- (001)-oriented NaCl-type SrO surface, 13.0 Å thick film: SevenNet-0 (machine-learned potential) E$_{surf}$ 0.46 J/m^2
- (10$\bar{1}$0)-oriented In$_{2}$BiTe$_{3}$ surface [No. 164], 7.7 Å thick film: MACE-MPA-0 (machine-learned potential) E$_{surf}$ 0.21 J/m^2
- (010)-oriented CoAg$_{2}$Cu surface [No. 12], 4.0 Å thick film: PW91 density of states within about 0.2 eV of the Fermi energy 0.848 states/eV per atom, spin polarization near the Fermi level -59.37 %, maximum site-projected spin moment 1.852 μB
- (111)-oriented L12 Ag$_{3}$In surface, 9.6 Å thick film: DFT-r2SCAN (remark: doubtful) density of states within about 0.2 eV of the Fermi energy 0.390 states/eV per atom
- L12 Fe$_{3}$Ge: DFT (LDA) density of states within about 0.2 eV of the Fermi energy 0.791 states/eV per atom, spin polarization near the Fermi level -53.44 %, maximum site-projected spin moment 2.245 μB [measured: ordered moment 2.2 μB (for Fe, magnetization and Mossbauer spectroscopy)]
- TiO$_{2}$ [No. 152]: DFT-HSE06 calculated bandgap 4.87 eV [measured: TiO2 (phase not stated): band gap 3.2 eV]
- KPbP [No. 74]: PET-OMat-S (machine-learned potential) Debye temperature from elastic constants 173.7 K
- LaB$_{12}$ [No. 225], N atom occupying a B lattice site (NB), x_N = 2.08%: DFT-PBE density of states within about 0.4 eV of the Fermi energy 0.102 states/eV per atom
- CdSiCTe [P3m1], Al substituting for Si, 1 in 9: DFT-PBEsol ΔE$_{sub}$ -0.63 eV
- (110)-oriented chalcopyrite MgSiN$_{2}$ surface, 11.4 Å thick film: DFT-PBEsol CBM depth below vacuum 2.66 eV
- hexagonal NbSi$_{2}$: DFT-PBE (remark: doubtful: it includes the strain energy of another functional's geometry) enthalpy of formation -0.56 eV/atom [measured: formation enthalpy -134.2 kJ/mol]
- (11$\bar{2}$0)-oriented α-NaFeO2-type SrHfN$_{2}$ surface, 8.2 Å thick film: DFT (LDA) ionisation energy 2.83 eV
- (001)-oriented MgPb surface [No. 12], 21.4 Å thick film: RPBE work function φ 3.78 eV
- γ-GaSe, nanosheet, 1 layer thick: rev-vdW-DF2 CBM depth below vacuum 4.12 eV [measured: GaSe (phase not stated): electron affinity 3.35 eV]
- LaMg$_{4}$ [No. 69]: DFT-PBEsol density of states within about 0.4 eV of the Fermi energy 0.756 states/eV per atom
- Tl$_{4}$C$_{2}$TeSe [No. 160]: PET-MAD-S 1.6 (machine-learned potential) enthalpy of formation 0.73 eV/atom
- (110)-oriented Mo surface, 6.6 Å thick film: r2SCAN+D3(BJ)-ATM density of states within about 0.2 eV of the Fermi energy 0.919 states/eV per atom
- Zr$_{2}$TaNbN$_{4}$ [No. 25], Sc atom occupying a Zr lattice site (ScZr) (site 1 of 2), x_Sc = 25%: DFT (LDA) density of states within about 0.4 eV of the Fermi energy 0.345 states/eV per atom
- (11$\bar{2}$0)-oriented ZnSiN$_{2}$ surface [No. 156], 4.6 Å thick film: DFT-PBEsol (remark: doubtful: it includes the strain energy of another functional's geometry) E$_{surf}$ 1.68 J/m^2
- NaLi$_{2}$C$_{3}$ [No. 44]: optB88-vdW electron band mass 0.79 mₑ
- Hf$_{2}$ZrTiN$_{4}$ [No. 2]: DFT-r2SCAN a-axis lattice constant 3.172 Å, b-axis length 5.482 Å, c-axis lattice parameter 5.502 Å
- MoSeTe [No. 6], nanosheet, 1 layer thick: optB88-vdW ionisation energy 5.09 eV
- InScZnO$_{4}$ [No. 160]: DFT-PBEsol a-axis lattice constant 3.401 Å, c-axis lattice parameter 26.43 Å, crystallographic density D$_{x}$ 5.443 g/cm^3, mean distance to the closest neighbouring atom 2.029 Å, separation of the closest pair of atoms 1.963 Å
- (101)-oriented tetragonal ZrO$_{2}$ surface, 5.9 Å thick film: rigid-ion Morse (force field) (remark: doubtful) E$_{surf}$ 1.58 J/m^2 [measured: ZrO2 (tetragonal, P42/nmc): mean surface energy 0.9 J/m² (powder, nanostructure, surface enthalpy, nanocrystalline, area from XRD crystallite size, oxide melt solution calorimetry)]